PBE gives C15 MgZn2 a heat of formation of -0.13 eV atom⁻¹. Experiment gives MgZn2 (P63/mmc) a formation enthalpy of -32.7 kJ/mol, or -0.113 eV/atom (298 K, tin solution calorimetry).
LDA predicts that AlSeTeTl (R3m) (remark: doubtful: it includes the strain energy of another functional's geometry) has a heat of formation of -0.28 eV atom⁻¹.
PBE+D3 gives 1T-SnSe2 (P-3m1) (remark: doubtful: it includes the strain energy of another functional's geometry) a heat of formation of -0.36 eV atom⁻¹. When it is measured, the formation enthalpy is -125 kJ/mol (298 K).
r2SCAN predicts that MoSeTe (P-6m2) (remark: doubtful: it includes the strain energy of another functional's geometry) has a heat of formation of -0.49 eV atom⁻¹.
PBE predicts that CaLaBi (I4/mmm) (1 + 1 superlattice) (remark: doubtful: it includes the strain energy of another functional's geometry) has a heat of formation of -0.75 eV atom⁻¹.
SevenNet-l3i5 (machine-learned potential) gives GeHfO8SiZr (P2) (superlattice with 2/2 periodicity) a heat of formation of -2.80 eV atom⁻¹.
PBEsol predicts that GeNbSi3Ta2Zr (Pm) (superlattice with 1/1 periodicity) has a heat of formation of -0.39 eV atom⁻¹.
PBE gives Fe2CoNi (P4/mmm) a heat of formation of 0.00 eV atom⁻¹.
revTPSS gives Ti2PBr (P-6m2) a heat of formation of -0.91 eV atom⁻¹.
PBE+D3(BJ) predicts that a two-dimensional crystal of AuInSe2 has a heat of formation of -0.12 eV atom⁻¹.
PBE predicts that Co2FeNi2Ru (Pc) (superlattice with 2/2 periodicity) has a heat of formation of 0.09 eV atom⁻¹.
PBE gives PtSeTe (P3m1) (remark: doubtful: it includes the strain energy of another functional's geometry) a heat of formation of -0.33 eV atom⁻¹.
PBE predicts that KNaH2O2 (Pm) has a heat of formation of -1.27 eV atom⁻¹.
SevenNet-l3i5 (machine-learned potential) predicts that AgCu3Ni2Sn2 (Pmm2) has a heat of formation of -0.02 eV atom⁻¹.
r2SCAN gives AlCoPtTi (Pmmm) a heat of formation of -0.68 eV atom⁻¹.
PBE predicts that CGe3Si2Sn2 (Pmm2) has a heat of formation of 0.31 eV atom⁻¹.
r2SCAN predicts that Al3Ga3As2Sb4 (Pm) (1 + 1 superlattice) has a heat of formation of -0.30 eV atom⁻¹.
revPBE gives C6HfNb2Ta2Ti (P3m1) (superlattice with 2/2 periodicity) (remark: doubtful: it includes the strain energy of another functional's geometry) a heat of formation of -0.75 eV atom⁻¹.
LDA gives SSe7Ta4 (Cm) (remark: doubtful: it includes the strain energy of another functional's geometry) a heat of formation of -0.87 eV atom⁻¹.
MACE-MPA-0+D3(BJ) (machine-learned potential) gives GeO4Si (P2_1) a heat of formation of -2.40 eV atom⁻¹.
PBE gives NbS4W (P-6m2) (remark: doubtful: it includes the strain energy of another functional's geometry) a heat of formation of -0.94 eV atom⁻¹.
PBE predicts that Al2CoIr (P4/mmm) (remark: doubtful: it includes the strain energy of another functional's geometry) has a heat of formation of -0.72 eV atom⁻¹.
PW91 gives 2H-AlCuO2 (remark: doubtful: it includes the strain energy of another functional's geometry) a heat of formation of -2.08 eV atom⁻¹.
MACE-MPA-0 (machine-learned potential) gives O4ScTa (Cmmm) a heat of formation of -3.33 eV atom⁻¹.